Simulation summary

Task: estimate the HSE06 result for PbSi6C7 (I-4m2).
Answer: calculated minimum direct energy gap 1.619 eV

In experiments on ZnSe (F-43m), the band gap is 2.7 eV (p-type).
Task: estimate the PBEsol result for sphalerite zinc selenide (+1.8% shear strain between [110] and [001]).
Answer: calculated minimum direct energy gap 1.187 eV

Q: What does r2SCAN+D4 give for In2Ga2STe3 (P3m1)?
A: The calculated minimum direct energy gap is 0.646 eV.

Task: estimate the rev-vdW-DF2 result for delafossite CuAlO2 (R-3m).
Answer: calculated minimum direct energy gap 2.673 eV

Experimentally, BaZr0.5Sn0.5O3 (alloy, Pm-3m) at ambient pressure has a band gap of 4.2 eV (UV-vis diffuse reflectance at room temperature).
Task: estimate the MS-B86bl result for Ba2ZrSnO6 (Fm-3m) (at 4 GPa).
Answer: calculated minimum direct energy gap 4.565 eV

Experiment gives unstrained WO3 (P21/c) a smallest direct gap of 3.5 eV (direct optical gap, photoelectrochemical).
Task: estimate the HSE06 result for monoclinic WO3 (P21/c) (+1% uniaxial strain along [010]) (remark: doubtful: the cells may differ in a second way, such as a distortion that only some of them made, so their differences needn't come from the stated change).
Answer: calculated minimum direct energy gap 2.594 eV, E(ε) − E(0) -1.156 meV atom⁻¹ and uniaxial stress (+ tensile, − compressive) -1.039 GPa

Task: estimate the HSEsol result for Li2RbBN2 (I4/mmm, #139).
Answer: calculated minimum direct energy gap 4.769 eV

Q: What does TPSSh give for NbHf2YO8 (I-4, #82)?
A: The calculated minimum direct energy gap is 4.586 eV.

Task: estimate the HSE06 result for AlIn3P2Sb2 (Pmm2, #25) (on the lattice of In3AlP2As2).
Answer: calculated minimum direct energy gap 1.138 eV

Q: What does r2SCAN+D3(BJ) give for HfSi5C6 (R3) (+3% biaxial strain in the (0001) plane)?
A: The calculated minimum direct energy gap is 2.507 eV.

Task: estimate the DD-RSH-CAM result for calcium perrhenate (P-3m1, #164) (on the lattice of CaMn2O8).
Answer: calculated minimum direct energy gap 7.588 eV

Task: estimate the HSE06 result for PdHfGe (F-43m, #216) (on the lattice of TiPdGe).
Answer: calculated minimum direct energy gap 2.098 eV

Task: estimate the HSE06 result for AlIn4Sb5 (R3m, #160).
Answer: calculated minimum direct energy gap 0.612 eV

Q: What does TASK give for TiGeO4 (I-4m2, #119) (-2% biaxial strain in the (001) plane)?
A: The calculated minimum direct energy gap is 3.538 eV.

Q: What does GLLB-SC give for SiH (R-3m, #166)?
A: The calculated minimum direct energy gap is 3.512 eV.

In the lab, Al2S3 (P61) shows a band gap of 4.1 eV.
Q: What does PBEsol give for aluminum sulfide (C2/m, #12)?
A: The calculated minimum direct energy gap is 1.658 eV.

When Y2O3 (Ia-3) is measured, the band gap is 5.6 eV (approximate).
Task: estimate the r2SCAN result for monoclinic yttrium oxide (C2/m, #12).
Answer: calculated minimum direct energy gap 4.780 eV

In experiments on HfO2 (phase not stated), the smallest direct gap is 5.9 eV.
Q: What does evGW0@r2SCAN give for HfO2 (Pca21)?
A: The calculated minimum direct energy gap is 6.675 eV.

Task: estimate the HSE03 result for IrPS (P213).
Answer: calculated minimum direct energy gap 3.049 eV

Task: estimate the HSE06+D3 result for I2Br (C2) (+2% uniaxial strain along [010]) (remark: doubtful: it relaxed to a cell whose proportions differ from the given one's by over 8%).
Answer: calculated minimum direct energy gap 2.578 eV, E(ε) − E(0) 0.077 meV atom⁻¹ and uniaxial stress (+ tensile, − compressive) 0.050 GPa

Q: What does HSE06 give for Cd2MgSeSTe (Cm, #8) (+3% biaxial strain in the (001) plane)?
A: The calculated minimum direct energy gap is 1.940 eV, the E(ε) − E(0) is 9.251 meV atom⁻¹ and the mean biaxial stress (tension positive) is 1.698 GPa.

Q: What does HSEsol give for Ta2LuYO8 (C2, #5)?
A: The calculated minimum direct energy gap is 5.771 eV.

Q: What does r2SCAN give for Y2H2SeS3 (Pm) (-1.5% uniaxial strain along [010])?
A: The calculated minimum direct energy gap is 2.569 eV.

Task: estimate the HSE06 result for BiAlCdS (R3m, #160).
Answer: calculated minimum direct energy gap 0.224 eV

Task: estimate the HSE06 result for InAuHf (F-43m, #216).
Answer: calculated minimum direct energy gap 1.177 eV

In experiments on ZnCu2SiTe4 (I-42m), the band gap is 1.47 eV (stannite, 300 K, direct).
Task: estimate the HSE06 result for stannite ZnCu2SiTe4 (I-42m, #121).
Answer: calculated minimum direct energy gap 1.171 eV

Q: What does HSE06 give for Hg4PbSe5 (Imm2, #44) (on the lattice of PbHg4S5) (remark: doubtful: a control may not isolate what it is meant to, or may not be quite as described)?
A: The calculated minimum direct energy gap is 1.418 eV.

Q: What does PBEsol give for AlSiCN (P3m1, #156)?
A: The calculated minimum direct energy gap is 4.097 eV.

Q: What does PBEsol give for sulfur dioxide (Ima2, #46)?
A: The calculated minimum direct energy gap is 3.192 eV.

Measurements on unstrained TaNO (C2/m) find a smallest direct gap of 2.59 eV (powder, optical).
Q: What does DD-r2SCANH give for TaNO (C2/m, #12) (-2.4% biaxial strain in the (001) plane, other dimensions held)?
A: The calculated minimum direct energy gap is 3.981 eV.

Task: estimate the WC result for ScMgNO (P4/mmm, #123) (at 7.5 GPa).
Answer: calculated minimum direct energy gap 0.730 eV

Q: What does HSE06 give for Sr2GaO3H (I4mm)?
A: The calculated minimum direct energy gap is 4.599 eV.